First-principles data

Ga2Sn (P63/mmc); revTPSS (remark: doubtful); electronic DOS in a window of about ±0.2 eV centered on the Fermi energy: 0.361 states/eV per atom
Al2Se3 (Cc); vdW-DF-cx (remark: doubtful: it includes the strain energy of another functional's geometry); formation energy: -0.88 eV/atom [measured: formation enthalpy -566.8 kJ/mol (powder, 298 K, tabulated standard enthalpy of formation)]
Nb2ZrN3 (P2/m, No. 10); LAK; electronic DOS in a window of about ±0.4 eV centered on the Fermi energy: 0.414 states/eV per atom
TiSiC2 (Cm, No. 8), at 3 GPa; DFT-r2SCAN; hole effective mass mh* harmonically averaged over directions: 0.839 mₑ
ScSbSe2Te (R3m, No. 160); PBE+D3(BJ); V/N: 26.3 Å³/atom
MoW3S8 (Imm2, No. 44); r2SCAN+rVV10; V/N: 18.1 Å³/atom
Si5GeN8 (Pm), -0.8% biaxial strain in the (100) plane; AM05; hole effective mass mh* harmonically averaged over directions: 1.035 mₑ
CaPbZrTiO6 (Aem2, No. 39); LDA+U (remark: doubtful); hole effective mass mh* harmonically averaged over directions: 2.849 mₑ
rocksalt CsH; DFT-PBE; mean clamped-ion dielectric constant: 3.024; mean long-wavelength refractive index: 1.739; refractive index difference ne − no: 0.000 [measured: refractive index 1.28 (at 589 nm)]
Li2HfO3 (C2/c, No. 15); PET-MAD-S 1.6 (machine-learned potential); V/N: 9.9 Å³/atom
Mg4H2O5 (P-3m1, No. 164), +1% uniaxial strain along [1-100]; PBE+D3(BJ); unit-cell parameter a: 3.049 angstrom; unit-cell parameter c: 11.91 angstrom; calculated density: 3.123 g/cm³; average nearest-neighbor distance ⟨dNN⟩: 1.694 angstrom; d_min(Mg–first shell): 2.049 angstrom; maximum first-shell bond length around magnesium: 2.150 angstrom
CaGa4O7 (C2/c), -1% uniaxial strain along [001]; PET-MAD-S 1.6 (machine-learned potential); V/N: 13.5 Å³/atom [measured: unstrained CaGa4O7 (C2/c): volume 13.36 Å³/atom (diffraction)]
Ti (Im-3m, No. 229); DFT-PBE; density of states at the Fermi level: 2.207 states/eV per atom; ⟨vF⟩: 2.957 10⁵ m/s
Rb2ReF6 (P-3m1, No. 164); vdW-DF-C09; highest spin moment of any atom: 2.204 μB
TbYAl4 (P6/mmm, No. 191), -2.4% biaxial strain in the (11-20) plane; MACE-MPA-0 (machine-learned potential); strain energy per atom: 13.41 meV/atom; avg. in-plane stress (+ = tension): -4.573 GPa
calcite-type CoCO3; LDA+U; electron effective mass m*: 1.89 mₑ
HfZrVRe3 (P6_3mc, No. 186), +1.5% biaxial strain in the (0001) plane; DFT-PBE; V/N: 17.4 Å³/atom
matlockite-type CaHBr, +2% biaxial strain in the (001) plane, other dimensions held; DFT-HSE06; calculated minimum direct band gap: 5.041 eV
MnFeP2Se6, sheet; DFT-PBEsol (remark: doubtful: the run may have ended in a false, metastable or unconverged electronic or spin state); E_vac − EF: 4.81 eV
Cu3GaN (Pm-3m, No. 221), at 7.5 GPa; DFT-r2SCAN; calculated band gap: 0.00 eV
TaRuO4 (Cmmm, No. 65); DFT (LDA); formation energy: -2.28 eV/atom
MoSeTe (R3m, No. 160), +1.2% biaxial strain in the (0001) plane; DFT (LDA); V/N: 22.3 Å³/atom
RuNiSi4 (P4/mmm); DFT-PBEsol (remark: without LO-TO splitting); top zone-centre optical mode: 397 cm^-1
Mg2Au3Zn (R-3m, No. 166); DFT-PBE; formation energy: -0.38 eV/atom
ZrTiO4 (Cmmm, No. 65), -1.6% biaxial strain in the (100) plane; DFT-PBEsol; frequency of the lowest Γ-point optical mode (negative values denote imaginary frequencies): -60.03 cm^-1
face-centered cubic Pd; MS2; electronic DOS in a window of about ±0.2 eV centered on the Fermi energy: 1.933 states/eV per atom; ⟨vF⟩: 3.085 10⁵ m/s; G_VRH: 42.28 GPa; Young's modulus (Voigt–Reuss–Hill average): 118.6 GPa; elastic constant C11: 231.4 GPa; elastic constant C12: 186.8 GPa [measured: shear modulus 48 GPa (polycrystal, 298 K), Young's modulus 117 GPa (99.5% purity), C11 224 GPa (single crystal, 298 K), C12 176 GPa (fcc, 298 K)]
CsLuS2 (R-3m, No. 166); DFT-PBE; calculated density: 5.458 g/cm³; average nearest-neighbor distance ⟨dNN⟩: 2.921 angstrom; unit-cell parameter a: 4.033 angstrom; unit-cell parameter c: 24.11 angstrom; avg. NN distance at the Cs site (6 neighbors): 3.475 angstrom [measured: a = 3.98, c = 23.91 Å]
Y3Sc4N7 (R-3m), R-3m order with 29% unlike pairs; SCAN (remark: doubtful: it includes the strain energy of another functional's geometry); total-energy difference E − E(ordered R3m): -0.208 meV/atom
inverse Heusler Ti2CoSi; DFT-PBE; magnetic moment: 0.75 Bohr magnetons per atom
Ca3PbF8 (Pm-3m); SevenNet-0 (machine-learned potential); frequency of the lowest Γ-point optical mode (negative values denote imaginary frequencies): 74.66 cm^-1
Ag2CuIn (P3m1, No. 156), -1.5% biaxial strain in the (0001) plane; rev-vdW-DF2 (remark: doubtful: the k-mesh, or the interpolation on it, may be too coarse); electronic DOS in a window of about ±0.2 eV centered on the Fermi energy: 0.293 states/eV per atom
Hf2TiS3Se3 (P3m1, No. 156), -2.4% biaxial strain in the (0001) plane; PBE+D3(BJ); perpendicular strain ε⊥ along the (0001) normal: 1.052 %